Computed values

Ir2ZnSi2 in P-3m1 by rev-vdW-DF2 => mean density of states in a window of roughly ±0.2 eV centred on E_F 0.317 states/eV per atom
monoclinic Hf3TaSe8 in C2/m by DFT (LDA) (remark: doubtful: it includes the strain energy of another functional's geometry) => E_form -1.21 eV atom⁻¹
monoclinic MgP2TiS6 in C2, atomically thin sheet, number of layers: 1 by DFT-r2SCAN (remark: not the ground state) => conduction band minimum below the vacuum level 4.25 eV
Fe3Co, (010) slab, film thickness ~8 Å, {110}-oriented with respect to the parent cubic axes by DFT-r2SCAN => magnetic moment 2.55 μB per atom
hexagonal TaNbN2(11-20) surface in P-6m2, 7.4 Å thick film by DFT-PBE => mean density of states in a window of roughly ±0.2 eV centred on E_F 0.459 states/eV per atom
InAl2Sb3 in I-4m2, neutral In-on-Al antisite, 30-atom cell, from the pure elements by DFT-PBEsol => formation energy 0.08 eV
monoclinic Ge9Si in Cm, neutral hydrogen interstitial, 30-atom simulation cell by DFT-PBEsol (remark: doubtful) => total spin magnetic moment of the cell 0.333 Bohr magnetons, maximum site-projected spin moment 0.030 Bohr magnetons
monoclinic cobalt monogermanide(100) surface in C2/m, 5.8 Å thick film by BLYP => calculated band gap 0.00 eV; vs observed: bulk CoGe (P213): band gap = 0 eV (metallic, no gap)
tetragonal LiMg6MnO8 in P4/mmm by DFT-PBE => mean density of states in a window of roughly ±0.4 eV centred on E_F 0.044 states/eV per atom, electron spin polarization in an energy window around E_F 47.35 %, maximum site-projected spin moment 3.612 Bohr magnetons
trigonal PdNi2 in P-3m1 by MEAM (force field) => cell volume per atom 12.5 Å3/atom
hexagonal InGaS2 in P6_3mc by DFT (LDA) => conduction-band effective mass 0.15 m_0
gold by revPBE+D3(BJ) => mean density of states in a window of roughly ±0.2 eV centred on E_F 0.282 states/eV per atom, mean Fermi velocity ⟨v_F⟩ 13.45 10⁵ m/s
CsB3H3 in Fm-3m by DFT-PBEsol => cell volume per atom 15.0 Å3/atom; vs observed: volume = 15.62 Å³/atom (diffraction)
orthorhombic MoGeSi in Cmcm by SevenNet-0 (machine-learned potential) => bulk elastic modulus 163 GPa
zinc oxide(10-10) surface, 8.5 Å thick film by DFT-r2SCAN (remark: doubtful: it includes the strain energy of another functional's geometry) => E_surf 1.03 J m-2
rhombohedral InGaO3 in R-3, neutral vacant indium site, 40-atom simulation cell by SCAN => total spin magnetic moment of the cell 3 Bohr magnetons, maximum site-projected spin moment 0.563 Bohr magnetons
tetragonal PtPd2(001) surface in I4/mmm, 17.8 Å thick film by MACE-MPA-0 (machine-learned potential) => E_surf 1.68 J m-2
orthorhombic HfTa2C3 in Immm, boron substitutional on carbon (site 1 of 2), -1.5% biaxial strain in the (001) plane (cubic {110}), 1 in 15 substituted by DFT (LDA) => substitution energy E_sub 0.46 eV
TiNbRu2 in P4/mmm by DFT-PBEsol => E_form -0.47 eV atom⁻¹
orthorhombic Mg2LuB6 in Cmmm by revPBE (remark: doubtful: it includes the strain energy of another functional's geometry) => E_form -0.32 eV atom⁻¹
orthorhombic lead selenide in Cmcm, atomically thin sheet, layer count 2 by DFT (LDA) => conduction band minimum below the vacuum level 3.76 eV; vs observed: PbSe (Fm-3m): electron affinity = 4.2 eV
rhombohedral indium(III) oxide in R3m, neutral vacant oxygen site (site 3 of 3), 35-atom simulation cell by DFT-r2SCAN => calculated widest band gap in the vicinity of the Fermi level 0.692 eV, calculated energy separation between the highest filled and lowest empty states 0.000 eV; vs observed: undoped In2O3 (bixbyite, Ia-3): band gap = 2.7 eV (indirect, from optical absorption, approximate)
tetragonal sodium orthovanadate in I-42m, titanium substitutional on vanadium, 1 out of 4 by r²SCAN+D3(BJ)-ATM => calculated widest band gap in the vicinity of the Fermi level 4.032 eV, calculated energy separation between the highest filled and lowest empty states 0.189 eV
rhombohedral InGaAl3As5 in R3m, tin substitutional on indium, 1 out of 4 by DFT-PBE => lattice parameter along the a axis 4.124 Å, c lattice constant 50.65 Å, average nearest-neighbor distance at the 4-coordinate dopant site 2.661 Å, atomic volume change ΔΩ/Ω_0 0.728 %
trigonal In2GaAlN4(11-20) surface in P3m1, 6.7 Å thick film by CHGNet 0.3.0 (machine-learned potential) => E_surf 0.75 J m-2
zinc-blende SiGe in F-43m, neutral Si vacancy, 54-atom cell, Ge-rich by MACE-MPA-0 (machine-learned potential) => formation energy 2.09 eV
rhombohedral BaGe3 in R-3m by DFT-r2SCAN => density 5.811 g/cc, avg. NN distance r_NN 2.869 Å, lattice parameter along the a axis 6.822 Å, c lattice constant 22.67 Å, mean nearest-neighbour (NN) distance of germanium for a coordination number of 12 3.274 Å
monoclinic Ta3CN2 in Cm, phosphorus substitutional on nitrogen (site 1 of 2), 1 out of 12 by DFT-PBE => mean density of states in a window of roughly ±0.4 eV centred on E_F 0.419 states/eV per atom
NbAs in I41md, Ti substituting for Nb, 1 in 18 by DFT-PBE (remark: doubtful: it includes the strain energy of another functional's geometry) => substitution energy E_sub -0.41 eV
monoclinic BiSb3S3Te3 in Cm by HSE06@PBE => calculated band gap 0.51 eV
Sn4SSe7, neutral vacant selenium site (site 7 of 7) in a sheet, 36-atom supercell, elemental reference states by DFT-PBE (remark: doubtful) => formation energy 1.13 eV
orthorhombic MgPb(001) surface in Pmma, 21.4 Å thick film by MACE-MPA-0 (machine-learned potential) => E_surf 0.37 J m-2